Calculated properties

1. BaPb3(0001) surface in No. 166, 22.9 Å film: GGA-PBEsol work function 3.15 eV
2. ordered Sn0.75Si0.25O2 in No. 10: optB88-vdW (remark: doubtful: it includes the strain energy of another functional's geometry) enthalpy of formation -1.87 eV atom⁻¹
3. TiTaCN in No. 160: GGA-PBE electronic density of states near the Fermi level (within about 0.2 eV) 0.326 states/eV per atom, avg. Fermi velocity vF 6.856 10⁵ m/s
4. CuAlTe2(11-20) surface in No. 166, 4.0 Å film: GGA-PBEsol γ_surf 0.22 J m-2
5. AgSbTe2 in No. 166: r²SCAN cell parameter a 4.335 angstrom, unit cell dimension c 20.88 angstrom; vs experiment: a = 4.295, c = 21.073 Å (neutron powder diffraction)
6. vacancy-ordered double perovskite Cs2PbCl6(1 1 1) surface in No. 225, 12.5 Å film: PBE+D3(BJ) (remark: doubtful: it includes the strain energy of another functional's geometry) γ_surf 0.14 J m-2
7. Li2ZnGeO4 in C2/m: GGA-PBEsol directionally averaged hole effective mass (harmonic mean) 1.408 m_0, Voigt–Reuss–Hill shear modulus 57.65 GPa, aggregate Young's modulus Y (VRH) 149.1 GPa
8. FePdSi2 in No. 4: GGA-PBE cell parameter a 4.649 angstrom, lattice parameter b 4.654 angstrom, unit cell dimension c 4.667 angstrom, ρ 7.189 g cm⁻³, average nearest-neighbor distance 2.376 angstrom, lattice parameter β (conventional cell) 92.14 degrees
9. InSbSTe2 in No. 160, 2D form, 1 layer: PBE+D3(BJ) (remark: doubtful) VBM depth below vacuum 5.66 eV
10. white tin (Sn): GGA-PBE cell volume per atom 28.3 Å³/atom; vs experiment: volume = 27.06 Å³/atom (298 K, diffraction)
11. ordered TiW0.5Mo0.5Si2 in No. 25, V_Si^0 center (next to 1 Mo, 6 Si, 4 Ti and 1 W), 32-atom cell, from the pure elements: GGA-PBEsol defect formation enthalpy ΔHf 2.40 eV
12. ordered Na0.75Li0.25F in No. 221: GGA-PBE ω_max(Γ) of the simulation cell 327.2 cm⁻¹